Calculated properties

Compound & Symmetry & System & Method & Remark & Result & experimental value \\
\hline
hexagonal ordered Pd₃Zn₀.₅Hg₀.₅ & P6̄m2 & neutral antisite Zn on the Pd sublattice (Zn_Pd) (site 2 of 2), cell size N_atoms = 24 & LDA & - & average outward displacement of the defect's nearest neighbors -0.019 angstrom; maximum host-atom displacement 0.119 angstrom & - \\
MoRu & P-6m2 & (11-20) surface, 8.2 Å film & PBE & - & E_vac − EF 4.25 eV & - \\
InAlB2Sb4 & Cm & - & PBEsol & - & minimum nearest-neighbour distance 2.269 angstrom & - \\
In2S2Se & C2 & (100) surface, 14.8 Å film & PBE & - & electron affinity (EA) 5.40 eV & - \\
triclinic Si₇C & P1̄ & - & PBEsol & doubtful: it relaxed to a cell whose proportions differ from the given one's by over 8% & DOS within ~0.4 eV of EF 0.103 states/eV per atom & - \\
Pb2TeS & R-3m & - & PBEsol & - & theoretical largest gap near EF 0.410 eV; theoretical electronic gap between occupied and empty levels 0.410 eV & - \\
Rb2PdTe2 & Immm & - & optB88-vdW & - & theoretical band gap 0.61 eV & - \\
CaZnBiF & P4/nmm & neutral Ca-on-Zn antisite, 32-atom cell, from the pure elements & PBEsol & - & formation energy -0.80 eV & - \\
monoclinic In₂Ga₂SSe₃ & Cm & freestanding sheet, 1L & PBE+D3 & doubtful & electron affinity (EA) 4.51 eV & - \\
orthorhombic Ta₂O₅ & Pmmn & - & HSE06@PBE & - & theoretical Eg (direct) 4.702 eV & Ta2O5 (Amm2): band gap = 4.0 eV (powder, diffuse reflectance) \\
delafossite CuRhO2 & R-3m & (10-10) surface, 4.4 Å film & PET-OMAD-S (machine-learned potential) & - & E_surf 1.10 J/m2 & - \\
(101̄0) hexagonal YGaPb surface & P6̄2m & film thickness 13.3 Å & LDA & - & E_vac − EF 3.39 eV & - \\
monoclinic PtCu₂Al₂ & C2/m & - & r2SCAN & - & enthalpy of formation -0.53 eV/atom & - \\
trigonal ZnSiN₂ & P3m1 & - & PBEsol & - & average electron effective mass 0.24 mₑ & - \\
(112̄0) trigonal InGaAlP₃ surface & P3m1 & film thickness 8.0 Å & PBE0@PBE & - & valence band maximum below the vacuum level 6.26 eV & - \\
Zn5SSe2Te2 & R3m & (11-20) surface, 6.2 Å film & LDA & - & valence band maximum below the vacuum level 5.66 eV & - \\
SrSnP & P4/nmm & neutral Sr vacancy, 24-atom cell, from the pure elements & BLYP & doubtful: it includes the strain energy of another functional's geometry & formation energy 3.72 eV & - \\
rhombohedral GeSb₂Se₂Te₂ & R3m & neutral vacancy on the Te sublattice (V_Te) (next to 3 Ge and 3 Sb), cell size N_atoms = 28 & HSE06@PBE & - & theoretical largest gap near EF 0.500 eV; theoretical electronic gap between occupied and empty levels 0.500 eV & - \\
(001) GdFeO3-type BaZrS₃ surface & - & film thickness 10.6 Å & PBE & - & avg. NN distance rNN 2.612 angstrom; film thickness (nucleus to nucleus) 9.797 angstrom; minimum nearest-neighbour distance 2.350 angstrom & - \\
rock-salt RbBr & - & neutral H at an interstitial site (Hᵢ), cell size N_atoms = 32 & PBE & - & total spin moment per cell 1 μB; maximum local spin moment 0.711 μB & - \\
(0001) hexagonal K₃Sb surface & - & film thickness 21.4 Å & PBEsol & - & E_surf 0.20 J/m2 & - \\
tetragonal ZrTiCoSi₂ & I4̄m2 & - & PBEsol & - & magnetization M 0.19 μB per atom & - \\
wurtzite CdTe & P6₃mc & - & HSE06@PBE & - & theoretical Eg (direct) 1.505 eV & CdTe (P63mc): band gap = 1.47 eV (film, UV-Vis absorption) \\
tetragonal C₃Si & P4̄m2 & neutral vacancy on the C sublattice (V_C) (next to 2 C and 2 Si), +1% biaxial (001) strain, 32-atom supercell, Si-rich conditions & SevenNet-0 (machine-learned potential) & - & formation energy 0.90 eV & - \\
orthorhombic SnGeSi₂O₈ & Immm & - & PBEsol & - & cell length a 5.751 angstrom; unit-cell parameter b 6.153 angstrom; c 6.313 angstrom & - \\
GeSSe & - & neutral vacancy on the Ge sublattice (V_Ge) in a sheet, cell size N_atoms = 48 & PBE & - & z_max − z_min of the atomic positions 3.994 angstrom; average outward displacement of the defect's nearest neighbors -0.025 angstrom; maximum host-atom displacement 1.179 angstrom & - \\
LaYO3 & P-3m1 & (11-20) surface, 5.6 Å film & r2SCAN & doubtful: the cell's symmetry or starting geometry may have kept it from a lower structure & E_surf 1.32 J/m2 & - \\
monoclinic NiCu₆ & C2/m & - & LDA & - & DOS within ~0.2 eV of EF 0.415 states/eV per atom & - \\
rhombohedral ordered Ge₀.₇₅Si₀.₂₅ & R3̄m & substitutional Al on the Si site (Al_Si), 1 out of 8 & PBEsol & doubtful: it includes the strain energy of another functional's geometry & substitution energy 0.47 eV & - \\
(110) cubic CoFe surface & Pm3̄m & film thickness 5.9 Å & PBE & - & E_vac − EF 3.91 eV & - \\
trigonal Hf₂S₂TeSe & P3m1 & neutral antisite Se on the Te sublattice (Se_Te) (site 1 of 2), relative to the pure elements, supercell of 36 atoms & optB88-vdW & doubtful: it includes the strain energy of another functional's geometry & formation energy -0.99 eV & - \\
ilmenite-type ZnTiO₃ & R3̄ & - & PBEsol & - & cell length a 5.068 angstrom; c 13.82 angstrom; ρ 5.225 g cm⁻³; avg. NN distance rNN 1.904 angstrom; minimum nearest-neighbour distance 1.876 angstrom & a = 5.077, c = 13.92 Å (ecandrewsite (ilmenite type), powder), density = 5.12 g/cm³ (298 K) \\